Simulation summary

Within PET-MAD-S 1.6 (machine-learned potential), tetragonal SnAlS2F (space group P4/mmm) is found to have a lowest optical phonon at the zone centre (negative if imaginary) of -125.9 cm⁻¹.
cubic LuN (lutetium mononitride) (space group Fm-3m) was studied in DFT (PBE), where its density equals 11.70 g/cm³, its lattice constant a equals 4.752 Å and its mean distance from the Lu site to its 6 nearest neighbours equals 2.376 Å. In the lab, it shows a density of 11.6 g/cm³ and a = 4.766 Å (rock-salt).
orthorhombic WTiO4 (space group Cmmm) was studied in r2SCAN meta-GGA, where its density of states within about 0.2 eV of the Fermi level equals 0.619 states/eV per atom.
Within MS2, hexagonal AlBC (space group P-6m2) is found to have a density of states within about 0.2 eV of the Fermi level of 0.162 states/eV per atom and a mean Fermi velocity of 10.46 10⁵ m/s.
trigonal ordered InSe0.75S0.25 (space group P3m1) (biaxial ε∥ = -1%, (0001) plane) was studied in PBE0@PBE, where its computed smallest direct gap equals 1.945 eV.
Within DFT (PBEsol), orthorhombic MnFe3Ni3Co (space group Pmm2) (pressure: 9 GPa) is found to have a density of states within about 0.4 eV of the Fermi level of 1.268 states/eV per atom, a spin polarisation near the Fermi level of -19.32 % and a largest spin moment on one atom of 2.582 μB.
monoclinic ordered Zr0.125Ti0.875N (space group P2/m) (ε_[001] = +2.4%, uniaxial) was studied in DFT (PBEsol), where its lattice constant a equals 5.186 Å, its lattice constant b equals 2.984 Å, its lattice constant c equals 10.22 Å, its density equals 5.741 g/cm³, its mean distance to the nearest neighbour equals 2.106 Å and its shortest distance from N to its first shell of neighbours equals 2.073 Å.
hexagonal CrP (chromium monophosphide) (space group P6_3/mmc) (in the unit cell of CrAs) was studied in DFT (PBEsol), where its mean distance to the nearest neighbour equals 2.485 Å and its mean distance from the P site to its 6 nearest neighbours equals 2.485 Å.
double perovskite barium indium tantalate was studied in r2SCAN meta-GGA, where its formation energy equals -3.0 eV per atom.
trigonal NiPtCu (space group P3m1) was studied in DFT (PBEsol), where its net magnetic moment equals 0.2 μB per atom.
Within DFT (PBE), tetragonal BaCr2Sb2S (space group P4/mmm) (remark: doubtful: it includes the strain energy of another functional's geometry) is found to have a formation energy of -0.6 eV per atom.
monoclinic SbGa2BN4 (space group Cm) (pressure: 5 GPa) was studied in PET-OMAD-S (machine-learned potential), where its volume equals 11 Å³ per atom.
Within DFT (PBEsol), rhombohedral SrCdSn2O6 (space group R3) is found to have a formation energy of -1.9 eV per atom.
Within PET-OMat-S+D3(BJ) (machine-learned potential), orthorhombic AlInGa6Sb6As2 (space group Imm2) is found to have a formation energy of -0.1 eV per atom.
Within DFT (PBE), orthorhombic Fe2CuNi5 (space group Pmmm) (remark: doubtful: the average over energy may be far from the value at the Fermi level itself, and can even change the other way) is found to have a density of states within about 0.2 eV of the Fermi level of 0.742 states/eV per atom.
perovskite RbMnF3 (space group Pm-3m) (+2.4% biaxial strain in the (001) plane) was studied in PBEsol+U, where its largest spin moment on one atom equals 4.645 μB.
Within SevenNet-l3i5 (machine-learned potential), rhombohedral Zn2HfSnO6 (space group R3) is found to have a lowest optical phonon at the zone centre (negative if imaginary) of 65.80 cm⁻¹.
Within MS2, AuAlF4 (space group Cmmm) is found to have a mean electron effective mass of 0.79 electron masses.
hexagonal TaMnSi (space group P-62m) was studied in PET-OMat-S (machine-learned potential), where its volume equals 14 Å³ per atom.
Within DFT (PBEsol), NiAgCuAl (space group F-43m) is found to have a density of states within about 0.2 eV of the Fermi level of 0.400 states/eV per atom and a mean Fermi velocity of 8.494 10⁵ m/s.
Within PET-OMat-S+D3(BJ) (machine-learned potential), orthorhombic SbTaCl8 (space group Cmmm) (pressure: 1.5 GPa) is found to have a volume of 25 Å³ per atom.
Within revPBE+D3(BJ), MgZn4O5 (space group R3m) is found to have a computed smallest direct gap of 1.034 eV. Experiment gives Zn0.8Mg0.2O (alloy, Fm-3m) a smallest direct gap of 4.73 eV (film, abstract says band gap).
Li2SnF6 (space group P-31m) (-0.5% uniaxial strain along [11-20]) was studied in DFT (PBE), where its energy relative to the unstrained cell equals 0.051 meV/atom and its uniaxial stress, positive in tension equals -0.368 GPa.
Within PET-OMAD-S (machine-learned potential), monoclinic ordered Sn0.25Ge0.75S (space group Pm) (ε_[100] = +1%, uniaxial) is found to have an energy relative to the unstrained cell of 0.226 meV/atom and a uniaxial stress, positive in tension of 0.357 GPa.
cubic double perovskite barium ferromolybdate was studied in SCAN, where its net magnetic moment equals 0.4 μB per atom. Experimentally, it has a saturation moment per atom of 0.36 μB (powder, SQUID magnetometry).
Within WC, monoclinic Co3Ni (space group P2/m) is found to have a density of states within about 0.2 eV of the Fermi level of 0.829 states/eV per atom, a spin polarisation near the Fermi level of -62.00 % and a largest spin moment on one atom of 1.681 μB.
rhombohedral Rb4Au7Sn2 (space group R-3m) (ε_[0001] = +1.5%, uniaxial) was studied in PET-OMat-S (machine-learned potential), where its volume equals 32 Å³ per atom. Measurements on unstrained Rb4Au7Sn2 (R-3m) find a volume of 29.88 Å³/atom (diffraction).
orthorhombic CoPt3Cu3 (space group Imm2) (biaxial ε∥ = +1.5%, (001) plane) was studied in DFT (PBEsol), where its density of states within about 0.2 eV of the Fermi level equals 1.190 states/eV per atom, its spin polarisation near the Fermi level equals -42.03 %, its largest spin moment on one atom equals 1.744 μB, its energy relative to the unstrained cell equals 4.438 meV/atom and its mean in-plane stress, positive in tension equals 3.860 GPa.
cubic perovskite CaNiH3 was studied in DFT-LDA, where its density of states within about 0.2 eV of the Fermi level equals 0.167 states/eV per atom.
Within WC, tetragonal Li6S2ClI (space group P4/mmm) (remark: doubtful: it includes the strain energy of another functional's geometry) is found to have a formation energy of -1.3 eV per atom.
rhombohedral In3Ga2Al2As7 (space group R3m) was studied in PET-OMat-S (machine-learned potential), where its volume equals 26 Å³ per atom.
A two-dimensional structure of InSbSeTe2 was studied in DFT (PBE), where its lowest optical phonon at the zone centre (negative if imaginary) equals 19.69 cm⁻¹.